KGaSe₂ [C2/c, No. 15] (+0.8% biaxial strain in the (001) plane) was studied in LDA, where its calculated minimum direct band gap equals 2.233 eV.

Within r2SCAN, MgHfIrIn [F-43m, No. 216] is found to have a volume of 17.7 Å³ per atom.

NaCuGaBO4 [I-4] was studied in PBEsol (remark: doubtful: the gap is so narrow that the bands may be inverted), where its electron effective mass equals 0.39 m_0.

Within PBEsol, MgGd₃O [Pm-3m, No. 221] (remark: not the ground state) is found to have a calculated E_gap of 0.00 eV.

K₂Ba₂GaBO₆ [Cm, No. 8] was studied in HSE06, where its calculated E_gap equals 4.01 eV.

Hf₃InB [Pm-3m, No. 221] was studied in PET-MAD-S 1.6 (machine-learned potential), where its arithmetic mean of the Voigt and Reuss shear moduli equals 66.86 GPa, its Young's modulus (Voigt–Reuss–Hill average) equals 170.3 GPa, its c11 equals 254.2 GPa, its c12 equals 61.22 GPa, its c44 equals 52.10 GPa and its polycrystalline Poisson's ratio ν (Hill average) equals 0.274.

Au₃In [P4/mmm, No. 123] was studied in vdW-DF-cx, where its ΔEf equals -0.09 eV/atom.

Within r2SCAN, Nb₄Mo₃Pt [Pmmm, No. 47] is found to have a min. optical phonon freq. at Γ (imag. as negative) of 89.47 1/cm.

Within r2SCAN, In4AlP4As [Imm2] (-1.5% biaxial strain in the (010) plane) is found to have a volume of 24.6 Å³ per atom.

YAgSn [F-43m, No. 216] was studied in PBEsol, where its density equals 7.148 g cm⁻³, its average nearest-neighbor distance equals 2.877 Å, its a equals 6.643 Å and its average distance from the Y site to its 4 nearest neighbors equals 2.877 Å.

Within MS0, Lu₂TeS [R-3m, No. 166] is found to have a density of states N(E) averaged over approximately EF ± 0.2 eV of 0.324 states/eV per atom and a ⟨vF⟩ of 3.951 10⁵ m/s.

Within MACE-MPA-0 (machine-learned potential), orthorhombic NiGe (-1% biaxial strain in the (001) plane) is found to have a strain energy Es of 1.547 meV/atom and a mean in-plane normal stress in the tension-positive convention of -1.825 GPa.

Li₂Zn₂AsP [Cm, No. 8] (+2.4% uniaxial strain along [100]) was studied in r2SCAN, where its min. optical phonon freq. at Γ (imag. as negative) equals 88.39 1/cm, its ε∞ (isotropic average) equals 10.72 and its n_avg (long-wavelength limit, mean over directions) equals 3.274.

Within PBEsol, LuBiO4 [C2/c] is found to have a hole effective mass (harmonic mean over directions) of 2.497 m_0, an arithmetic mean of the Voigt and Reuss shear moduli of 57.24 GPa, a Young's modulus (Voigt–Reuss–Hill average) of 151.6 GPa, a polycrystalline Poisson's ratio ν (Hill average) of 0.324, a polycrystalline longitudinal elastic wave velocity vl of 4.731 km s⁻¹ and a transverse wave speed cT in a polycrystalline solid of 2.414 km s⁻¹.

RePt₅ [Cmmm, No. 65] was studied in PET-OMat-S (machine-learned potential), where its min. optical phonon freq. at Γ (imag. as negative) equals 89.90 1/cm.

Within HSE12s, La₃Cu₂ [Fmmm, No. 69] is found to have a volume of 28.4 Å³ per atom.

KY2NbO6 [C2/m] was studied in r2SCAN, where its ΔEf equals -3.32 eV/atom.

Ta4GaC2As [P-6m2] was studied in MACE-MPA-0 (machine-learned potential), where its min. optical phonon freq. at Γ (imag. as negative) equals 57.01 1/cm.

AgHg₂BTe₄ [I-4, No. 82] was studied in PBEsol (remark: without LO-TO splitting), where its highest optical phonon frequency at Γ equals 497 1/cm.

BaAu₂Ga₂ [I4/mmm, No. 139] was studied in PBEsol, where its volume equals 22.4 Å³ per atom.

BiTeI [C2/m] was studied in HSE06+D3(BJ) (remark: without LO-TO splitting), where its highest optical phonon frequency at Γ equals 158 1/cm. In the lab, BiTeI (trigonal layered ambient-pressure phase, P3m1) shows a highest zone-centre phonon of 150 cm⁻¹ (single crystal, polarised Raman spectroscopy).

Within HSE06, V4NiGaC2 [P-6m2] is found to have a min. optical phonon freq. at Γ (imag. as negative) of 89.40 1/cm.

Within PBEsol+SOC, Fe₇Ga [Fm-3m, No. 225] is found to have a magnetization M of 2.12 μB per atom.

NbPt2Se4Te2 [C2/m] was studied in PBEsol, where its density of states N(E) averaged over approximately EF ± 0.2 eV equals 0.811 states/eV per atom.

Cs3Li3Bi2 [R-3m] was studied in PBEsol, where its c33 equals 19.53 GPa, its c44 equals 6.73 GPa, its polycrystalline Poisson's ratio ν (Hill average) equals 0.327, its polycrystalline longitudinal elastic wave velocity vl equals 2.056 km s⁻¹, its transverse wave speed cT in a polycrystalline solid equals 1.042 km s⁻¹ and its Debye temperature from elastic constants equals 101.9 K.

Within EAM (force field), Ag3Al5 [Pmm2] is found to have a volume of 16.7 Å³ per atom.

Within PBEsol, Al₇P₂As₂Sb₃ [I-4m2, No. 119] (remark: without LO-TO splitting) is found to have a highest optical phonon frequency at Γ of 410 1/cm.

Within PBEsol, NbW [Cmme] is found to have a transverse wave speed cT in a polycrystalline solid of 2.596 km s⁻¹ and a Debye temperature from elastic constants of 340.6 K.

Fe₅As [Cmmm, No. 65] was studied in HSE06 (remark: doubtful: it relaxed to a cell whose proportions differ from the given one's by over 8%), where its magnetization M equals 2.53 μB per atom.

Within r2SCAN, Pd₃CuIn₂ [P4/mmm, No. 123] is found to have a c-axis resistivity–mean free path product of 10.91 10⁻¹⁶ Ω m².

MgCuO2 [Cmme] (-3% uniaxial strain along [010]) was studied in PBEsol+DMFT, where its maximum long-time d-shell magnetic moment in the paramagnetic phase equals 0.856 μB and its maximum instantaneous local moment of a d shell equals 0.934 μB.

Within r2SCAN, TaNbW₂ [Fm-3m, No. 225] (remark: without LO-TO splitting) is found to have a highest optical phonon frequency at Γ of 233 1/cm.